| compound | space group | case | method | volume [A^3/atom] | expt. |
|---|---|---|---|---|---|
| Na5Lu6AuS12 | C2 | - | r2SCAN | 22.1 | - |
| cubic MgPd₂In | Fm-3m, #225 | - | r2SCAN | 16.6 | - |
| tetragonal NbIO₆ | P-42₁m, #113 | - | r2SCAN+rVV10 | 12.2 | - |
| Sr3SnSe4 | Pmm2 | - | r2SCAN | 30.4 | - |
| trigonal Mg₅Cu₃Sb₅ | P3m1, #156 | - | r2SCAN | 22.1 | - |
| orthorhombic BaYSnS | Cmcm, #63 | - | r2SCAN | 29.9 | - |
| orthorhombic La₂Ru₂Pb | Cmmm, #65 | spin polarization neglected | r2SCAN | 26.0 | - |
| tetragonal CaRuSi | P4/nmm, #129 | - | r2SCAN | 20.0 | - |
| monoclinic CaCeBi₂O₆ | P2/m, #10 | - | r2SCAN | 16.7 | - |
| pyrochlore lead(II) titanate | - | - | r2SCAN+rVV10 | 13.3 | PbTiO3 (P4mm): volume = 12.66 Å³/atom (90 K, diffraction) |
| rhombohedral La₂SeBr₂ | R-3m, #166 | - | r2SCAN+rVV10 | 31.7 | - |
| tetragonal Ca₂LaSiN | P4/mmm, #123 | - | r2SCAN+rVV10 | 22.8 | - |
| Heusler Ni₂HfAl | - | - | r2SCAN | 13.8 | - |
| cubic aluminum monophosphide | - | - | HSE06+D3 | 19.9 | - |
| monoclinic TlPb₂Br₄Cl₃ | C2/m, #12 | - | r2SCAN | 30.4 | - |
| rhombohedral La₂LuScO₆ | R3, #146 | - | r2SCAN | 14.2 | - |